DFT results

Within r²SCAN, Ga$_3$CuTi$_2$ (Fmmm, No. 69) is found to have a mean Bader basin volume (Ti) of 11.4 Å³, a mean Bader basin volume (Cu) of 15.0 Å³ and a mean Bader basin volume (Ga) of 17.1 Å³.
InZrHfC (R3m, No. 160) was studied in r²SCAN, where its plasma frequency equals 3.81 eV, its rms Fermi velocity equals 6.76 ×10⁵ m/s, its resistivity times mean free path equals 23.3 ×10⁻¹⁶ Ω m², its lowest plasma frequency equals 1.40 eV, its highest plasma frequency equals 4.56 eV and its resistivity times mean free path along best axis equals 16.3 ×10⁻¹⁶ Ω m².
Within r²SCAN, hafnium zirconate (P4/nbm, No. 125) is found to have a quadrupole coupling size (Zr) of 30.1 MHz, a highest NQR line (Zr) of 9.03 MHz, a field gradient Vzz (O) of -1.42 ×10²¹ V/m², a field gradient's asymmetry (O) of 0.45, a quadrupole coupling size (O) of 0.877 MHz and a highest NQR line (O) of 0.254 MHz.
Within r²SCAN, GaCu$_2$PdSr (Imm2, No. 44) is found to have a mean Bader basin volume (Sr) of 18.2 Å³, a mean Bader basin volume (Pd) of 22.1 Å³, a mean Bader basin volume (Cu) of 17.4 Å³ and a mean Bader basin volume (Ga) of 18.3 Å³.
Within r²SCAN, LaCaLi$_2$F$_8$ (I$\bar{4}$, No. 82) is found to have a theoretical band gap of 0.00 eV.
AuAgSr$_6$ (P$\bar{3}$1c, No. 163) was studied in r²SCAN, where its mean Bader charge (Sr) equals 0.88 e, its mean Bader charge (Ag) equals -2.45 e and its mean Bader charge (Au) equals -2.80 e.
Within r²SCAN, ScNiBaS$_3$ (Cmcm, No. 63) is found to have a largest spin moment within a sphere of 0.84 μB.
Within r2SCAN+rVV10, CdBa$_2$P$_2$ (Cmc2$_1$, No. 36) is found to have a field gradient Vzz (Cd) of -5.86 ×10²¹ V/m² and a field gradient's asymmetry (Cd) of 0.84.
Al$_3$Cu$_{13}$ (Amm2, No. 38) was studied in r²SCAN, where its mean Bader basin volume (Cu) equals 13.0 Å³ and its mean Bader basin volume (Al) equals 7.4 Å³.
Within r2SCAN+rVV10, Bi$_2$Pb$_6$Se$_2$S$_7$ (R$\bar{3}$m, No. 166) is found to have a mean Bader charge (Pb) of 1.05 e, a mean Bader charge (Bi) of 1.17 e, a mean Bader charge (Se) of -0.67 e and a mean Bader charge (S) of -1.05 e.
Within r2SCAN+rVV10, C$_{12}$H$_{17}$N$_3$O$_7$ (P$\bar{1}$, No. 2) is found to have a mean electron effective mass of 5.00 electron masses.
Within r²SCAN, KLi6BiO6 (R-3m) is found to have an electrons per atom (filled shells, K 3p) of 6.0, a band centre from the valence band top (filled shells, K 3p) of -12.69 eV, an electrons per atom (filled shells, Bi 6s) of 1.0, a band centre from the valence band top (filled shells, Bi 6s) of -8.12 eV, an electrons per atom (filled shells, Bi 6p) of 1.2 and a band centre from the valence band top (filled shells, Bi 6p) of -3.44 eV.
Within r²SCAN, Zn$_6$RhNi$_2$ (P$\bar{3}$m1, No. 164) is found to have an electrons per atom (filled shells, Ni 3d) of 9.1, a band centre from the Fermi level (filled shells, Ni 3d) of -1.80 eV, an electrons per atom (filled shells, Rh 4d) of 8.9, a band centre from the Fermi level (filled shells, Rh 4d) of -2.55 eV, an electrons per atom (filled shells, Zn 3d) of 10 and a band centre from the Fermi level (filled shells, Zn 3d) of -7.72 eV.
Ga$_5$P$_3$Se$_2$S (Pmm2, No. 25) was studied in r²SCAN, where its electron density of states mass equals 0.27 m_e, its effective density of conduction states at 300 K equals 3.5e+18 per cm³, its distance to the next conduction band equals 0.21 eV, its hole mass equals 0.99 m_e, its hole density of states mass equals 2.0 m_e and its effective density of valence states at 300 K equals 7.3e+19 per cm³.
V$_5$PtTe$_{12}$ (Cm, No. 8) was studied in r2SCAN+rVV10, where its states at the Fermi level equals 0.45 per eV per atom.
Within r²SCAN, Rh$_3$YSi$_2$ (P6/mmm, No. 191) is found to have a bulk modulus of 191 GPa.
BaZnBO$_3$F (P$\bar{6}$, No. 174) was studied in GW (G0W0@r2SCAN), where its theoretical band gap equals 6.44 eV. As measured, BaZnBO3F (P-6) has an optical gap of 5.56 eV (UV cut-off).
Within r²SCAN, TlLi (Cmce, No. 64) is found to have a states at the Fermi level per eV per atom of its element (Tl 6s) of 0.075 and a states at the Fermi level per eV per atom of its element (Tl 6p) of 0.52.
weberite lead pyroantimonate (Ima2, No. 46) was studied in r²SCAN, where its energy above hull equals 4 meV/atom, its cohesive energy equals 4.29 eV/atom, its density equals 8.24 g/cm³ and its formation energy with spin-orbit coupling equals -1.437 eV/atom.
Within r2SCAN+rVV10, RhTlCs$_2$Br$_6$ (Fm$\bar{3}$m, No. 225) is found to have an electrons per atom (filled shells, Cs 5p) of 6.0, a band centre from the valence band top (filled shells, Cs 5p) of -7.13 eV, an electrons per atom (filled shells, Tl 6s) of 1.8, a band centre from the valence band top (filled shells, Tl 6s) of -3.83 eV, an electrons per atom (filled shells, Tl 6p) of 1.0 and an electrons per atom (filled shells, Rh 4d) of 7.8.
Mn$_2$O$_2$H$_2$BrCl (P3m1, No. 156) was studied in r2SCAN+U+rVV10 shifted to the HSE06 gap, where its refractive index at 589 nm (across c) equals 1.90 and its refractive index at 589 nm (along c) equals 1.91.
Within r²SCAN, Ir$_3$Rh$_{12}$Co (P4/mmm, No. 123) is found to have a states at Fermi level with spin-orbit coupling of 1.07 per eV per atom and a cohesive energy with spin-orbit coupling of 5.44 eV/atom.
Within r²SCAN, PaCuLiS$_3$ (P2$_1$/m, No. 11) is found to have a sizes of spin moments (with spin-orbit coupling, Pa) of 0.72 μB.
Sn$_3$Rh$_5$ (Cmmm, No. 65) was studied in r²SCAN (remark: metallic, and in good metals electrons carry most of the heat), where its bulk over shear modulus equals 2.37, its longitudinal sound speed equals 5.15 km/s, its transverse sound speed equals 2.68 km/s, its mean sound speed equals 3.00 km/s, its Debye temperature equals 354 K and its minimum lattice thermal conductivity equals 0.92 W/(m K).